DFT results

Task: estimate the r2SCAN result for Al3 P1 Sb2 in P3m1.
Answer: calculated bandgap energy 0.46 eV

Task: estimate the DD-r²SCANH+SOC result for CsO in Cmce (+1.5% uniaxial strain along [010]).
Answer: calculated bandgap energy 4.81 eV

Task: estimate the HSE06 result for Mo1 N4 Zn3 in I-42m.
Answer: calculated bandgap energy 2.88 eV

Task: estimate the r²SCAN+D3(BJ)-ATM result for La2 Sb1 Se1 in R-3m (on the lattice of La2AsSe).
Answer: calculated bandgap energy 0.00 eV

Task: estimate the HSE06 result for F7 Sr1 Ta1 in P2_1/m.
Answer: calculated bandgap energy 7.81 eV

Q: What does WC give for Hf2TaN2 in R-3m?
A: The calculated bandgap energy is 0.00 eV.

Q: What does PBEsol give for F6 Mn1 Pt1 in R-3 (+1% uniaxial strain along [11-20])?
A: The calculated bandgap energy is 0.72 eV.

When GaN (P63mc) is measured, the band gap is 3.39 eV (bulk).
Q: What does LDA (VWN) give for gallium nitride in P4_2/mnm?
A: The calculated bandgap energy is 1.91 eV.

Measurements on unstrained Bi12 O20 Sn1 (I23) find a band gap of 2.86 eV (powder, 295 K, diffuse reflectance).
Task: estimate the LDA result for Bi12 O20 Sn1 in I23 (-3.6% uniaxial strain along [111]).
Answer: calculated bandgap energy 2.15 eV

Task: estimate the PBEsol result for N2 Pb1 Sr1 in I-42d.
Answer: calculated bandgap energy 0.31 eV

Q: What does vdW-DF-cx give for Pd2 Ta1 in Immm (-0.75% biaxial strain in the (100) plane)?
A: The calculated bandgap energy is 0.00 eV.

Q: What does r²SCAN+D3(BJ) give for Pt3 S4 Se2 in C2/m?
A: The calculated bandgap energy is 0.47 eV.